When Si$_{2}$CGe (Cm) (-2% biaxial strain in the (010) plane) is calculated with CHGNet 0.3.0 (machine-learned potential) (remark: doubtful: it relaxed to a cell whose proportions differ from the given one's by over 8%), the volume is 14.5 Å³ per atom. We ran MACE-MPA-0 (machine-learned potential) on ordered Mg$_{0.25}$Cd$_{0.25}$Zn$_{0.5}$O (P3m1) (+0.75% biaxial strain in the (0001) plane) and found that its volume is 13.5 Å³ per atom. When Ga$_{5}$AlSb$_{6}$ (Cm) is calculated with PBEsol, the volume is 28.7 Å³ per atom. We ran SevenNet-0 (machine-learned potential) on PbAl$_{2}$SnO$_{6}$ (R32) (at 7.5 GPa) and found that its volume is 10.4 Å³ per atom. When WSSe (P$\bar{3}$m1) (-1.2% biaxial strain in the (0001) plane) is calculated with GFN1-xTB (tight binding), the volume is 17.6 Å³ per atom. When ordered PbS$_{0.2}$Se$_{0.2}$Te$_{0.6}$ (I4mm) is calculated with PBE, the volume is 32.9 Å³ per atom. When cubic CsPbBr$_{3}$ (Pm$\bar{3}$m) (-1.5% uniaxial strain along [110]) is calculated with PBEsol, the volume is 40.2 Å³ per atom. In experiments on unstrained CsPbBr3 (Pm-3m), the volume is 40.45 Å³/atom (diffraction). We ran PBE on Ca2ScBiO6 (P4/mmm) and found that its volume is 14.2 Å³ per atom. We ran PET-MAD-S 1.6 (machine-learned potential) on zinc-blende MgTe and found that its volume is 33.7 Å³ per atom. Measurements on MgTe (P63mc) find a volume of 33.00 Å³/atom (diffraction). When HfPtS$_{4}$ (P2/m) is calculated with PBE+D3(BJ), the volume is 19.7 Å³ per atom. We ran PBEsol on CaCu$_{2}$ZrS$_{4}$ (Pc) (+1.2% biaxial strain in the (100) plane) and found that its volume is 17.4 Å³ per atom. When CrWVO6 (P-421m) (+2.4% biaxial strain in the (001) plane) is calculated with PBEsol, the volume is 10.6 Å³ per atom.